Calculated properties

| formula | symmetry | system | functional | remark | result | measured |
|---|---|---|---|---|---|---|
| SnSSe | Cm, No. 8 | +1.6% biaxial strain in the (001) plane | PBE+D3(BJ) | - | distance from S to its farthest first-shell neighbor 2.639 Å; ε_zz (z normal to the (001) plane) -1.758 % | - |
| Mg4SnZnO6 | P2/m | at 6 GPa | PBEsol+D3(BJ) | - | reciprocal of the direction-averaged inverse hole effective mass 1.557 m0 | - |
| rock-salt InN | Fm-3m | started as rocksalt | GFN1-xTB (tight binding) | - | ΔE relative to the ZB phase 135.5 meV atom⁻¹ | - |
| LiBeBi | P4/nmm, No. 129 | - | PET-OMat-S (machine-learned potential) | - | G_Hill 15.74 GPa; aggregate Young's modulus Y (VRH) 41.11 GPa; elastic stiffness constant C11 77.69 GPa; elastic stiffness constant C12 21.23 GPa; elastic stiffness constant C13 19.05 GPa; elastic stiffness constant C33 50.64 GPa | - |
| Y2InGaS6 | P-6m2, No. 187 | at 1.5 GPa | LDA | - | average volume per atom 22 Å^3/atom | - |
| KScSn2O6 | Amm2 | - | PBEsol | - | average volume per atom 13 Å^3/atom | - |
| Sn2SiGe7C10 | C2 | - | PBE | - | reciprocal of the direction-averaged inverse hole effective mass 0.360 m0 | - |
| PdNiTe4 | P2/m, No. 10 | - | PBE | - | electronic density of states near the Fermi level (within about 0.2 eV) 0.487 states/eV per atom | - |
| TiO2 | P3_221, No. 154 | +0.8% biaxial strain in the (0001) plane | rev-vdW-DF2 | - | average volume per atom 19 Å^3/atom | unstrained TiO2 (P42/mnm): volume 10.38 Å³/atom (diffraction) |
| D022 TaAl3 | I4/mmm | - | PBEsol | - | electronic density of states near the Fermi level (within about 0.2 eV) 0.158 states/eV per atom; mean Fermi velocity ⟨v_F⟩ 3.522 10⁵ m/s; direction-averaged Drude plasma frequency 2.000 eV; unscreened plasma energy in the basal plane 1.952 eV; ħω_p,c 2.094 eV; orientationally averaged ρλ figure of merit 48.02 10⁻¹⁶ Ω m² | - |
| Ga2CO | R-3m, No. 166 | - | LDA | - | theoretical band gap E_g 0.0 eV | - |
| Co2CuAl | P-6m2, No. 187 | on the lattice of Co2AgAl | PBE | - | electronic density of states near the Fermi level (within about 0.2 eV) 1.212 states/eV per atom; mean Fermi velocity ⟨v_F⟩ 1.952 10⁵ m/s; spin polarization near the Fermi level -65.20 %; largest local spin magnetic moment μ_spin 1.445 μ_B; direction-averaged Drude plasma frequency 4.577 eV; unscreened plasma energy in the basal plane 4.565 eV | - |
| W3MoSi8 | C2/m, No. 12 | at 10 GPa | PBE | - | electronic density of states near the Fermi level (within about 0.4 eV) 0.119 states/eV per atom | - |
| Na7Co3V2O12 | C2, No. 5 | - | PBE+U | - | average volume per atom 11 Å^3/atom | - |
| InSbSeTe2 | - | two-dimensional crystal | LAK | - | theoretical band gap E_g 0.3 eV | - |
| WMoO6 | P4/n, No. 85 | - | PET-OMat-S (machine-learned potential) | - | average volume per atom 14 Å^3/atom | - |
| kappa-Fe3AlC | - | - | MACE-MPA-0 (machine-learned potential) | - | polycrystalline P-wave velocity 7.559 km s⁻¹; transverse sound velocity v_t of the polycrystalline aggregate 4.258 km s⁻¹; Debye temperature (elastic) 643.9 K | - |
| CdZnW2O8 | P2, No. 3 | on the lattice of MgZnW2O8 | PBEsol | - | theoretical min. direct gap 2.893 eV | - |
| LiAgGeO3 | Pmm2, No. 25 | - | LDA | - | theoretical band gap E_g 0.5 eV | - |
| LiSbO2 | P4mm | - | vdW-DF-cx | doubtful: it relaxed to a cell whose proportions differ from the given one's by over 8% | theoretical band gap E_g 1.2 eV | - |
| Ni3Ag4 | I4/mmm, No. 139 | on the lattice of Ni3Cu4 | PBEsol | - | mean nearest-neighbour (NN) spacing 2.404 Å; average Ag-site bond length (12 nearest neighbors) 2.538 Å | - |
| TaNbCN | P-6m2, No. 187 | - | PBEsol | - | average volume per atom 11 Å^3/atom | - |
| NiSi | P4/mmm, No. 123 | - | LDA | - | average volume per atom 11 Å^3/atom | NiSi (Pnma): volume 12.10 Å³/atom (diffraction) |
| In2AsSb | P-4m2 | - | PET-OMat-S (machine-learned potential) | - | formation energy -0.2 eV atom⁻¹ | - |